Simulation summary

CuPt-type In0.5Ga0.5P(11-20), d_slab = 8.0 Å by LDA -> EA 4.23 eV
Be2MnCo in Fm-3m, (110) surface, 5.6 Å film by optB88-vdW -> net spin moment 0.86 Bohr magnetons per atom
ordered AlP0.5Sb0.5(11-20) in R3m, #160, d_slab = 4.1 Å by WC -> IP 5.42 eV
GaIn5PSbAs4 in Cm, #8 by WC -> volume per atom 28.2 Å3/atom
In2Au4Rb in I4/mcm, #140, substitutional Cs impurity at the Rb site, 1 out of 4 by GGA-PBEsol -> electronic density of states near the Fermi level (within about 0.4 eV) 0.331 states/eV per atom
ordered Cd0.5Hg0.5Te(11-20) in R3m, #160, d_slab = 9.2 Å by LAK -> IP 5.20 eV
LaOI (lanthanum oxyiodide) in P4/nmm, #129, 2D sheet, N = 2 layers by r2SCAN+D3(BJ) -> computed lowest direct band-gap energy E_dir 3.852 eV; vs experiment: bulk LaOI (P4/nmm): band gap = 4.82 eV (powder, diffuse reflectance)
RhAl3 in Pm-3m, (111) surface, 6.7 Å film by GGA-PBEsol -> surface energy γ 0.94 J/m^2
LiHg3(0001) in P63/mmc, #194, d_slab = 7.2 Å by GGA-PBE (remark: doubtful) -> surface energy γ 0.35 J/m^2
Al3YPN3 in Cm, #8 by MACE-MPA-0 (machine-learned potential) -> shear modulus (VRH average) 61.02 GPa, Hill Young's modulus E_H 158.9 GPa, maximum phonon frequency at Γ (simulation cell) 635.2 cm-1, ΔE_mix vs. Cm YAl3N4 and Cm YAl3P4 -81.65 meV/atom, Voigt-Reuss-Hill Poisson ratio ν_VRH 0.302, longitudinal wave velocity of the polycrystalline aggregate 7.760 km/s
MoSSe in P-6m2, #187 by HSE03 -> computed widest DOS gap near the Fermi level E_F 1.023 eV, computed energy separation between the highest filled and lowest empty states 1.023 eV; vs experiment: MoSSe (P3m1): optical gap = 1.68 eV (film, 1 layer, photoluminescence)
wurtzite gallium arsenide(10-10), d_slab = 10.4 Å by HSE06@PBE -> IP 5.23 eV; vs experiment: GaAs (F-43m): ionisation energy = 5.47 eV (vacuum-cleaved surface)
W2TaN3(11-20) in P-6m2, #187, d_slab = 8.7 Å by PET-OMat-S (machine-learned potential) -> surface energy γ 1.87 J/m^2
ordered Hf0.5Zr0.5STe in Pm, #6 by PBE+D3(BJ) -> volume per atom 25.1 Å3/atom
rock-salt SnSb in Fm-3m, (001) surface, 15.2 Å film by GGA-PBEsol -> surface energy γ 0.38 J/m^2
hcp gold(10-10) in P63/mmc, #194, d_slab = 5.0 Å by r²SCAN -> work function Φ 5.59 eV; vs experiment: Au (fcc, Fm-3m): work function = 5 eV (UPS)